## Mg6CdZnO8 (P2/m, monoclinic), ε_biax = +1.5% in the (010) plane
DFT-r2SCAN results
strain-induced change in total energy: 4.656 meV/atom
average in-plane stress (tensile positive): 5.231 GPa

## Co2Ni2SiGe3 (Pm), +1.6% biaxial strain in the (001) plane, other dimensions held
DFT-PBEsol results
remark: doubtful
strain-induced change in total energy: 7.819 meV/atom

## Fe2CoNi (Pmmm)
MACE-MPA-0 (machine-learned potential) results
V/N: 11 Å³/atom

## InAlP2 (F-43m)
DFT-PBEsol results
V/N: 23 Å³/atom

## Nb2WMo2 (I4/mmm, tetragonal)
DFT-PBE results
lattice parameter along the a axis: 3.208 Å
cell parameter along the c axis: 16.20 Å
D_calc: 11.19 g/cm3
mean nearest-neighbour distance: 2.769 Å
min. Nb–1NN distance: 2.782 Å
longest Nb bond length in the first coordination shell: 3.340 Å

## MnPS3 (manganese phosphorus trisulfide) (C2/m, monoclinic), ε_biax = -3% in the (001) plane
DFT (LDA) results
highest spin moment of any atom: 4.053 μB
experiment: unstrained MnPS3 (monoclinic layered, antiferromagnetic, C2/m): ordered moment 4.43 μB (for Mn, neutron powder diffraction)

## ZrTiGe2 (Amm2, orthorhombic), ε_biax = +2% in the (001) plane
PET-MAD-S 1.6 (machine-learned potential) results
V/N: 18 Å³/atom

## InAlAsSb (Pmm2), -1% biaxial strain in the (001) plane
PET-MAD-S 1.6 (machine-learned potential) results
frequency of the lowest Γ-point optical mode (negative values denote imaginary frequencies): 58.82 1/cm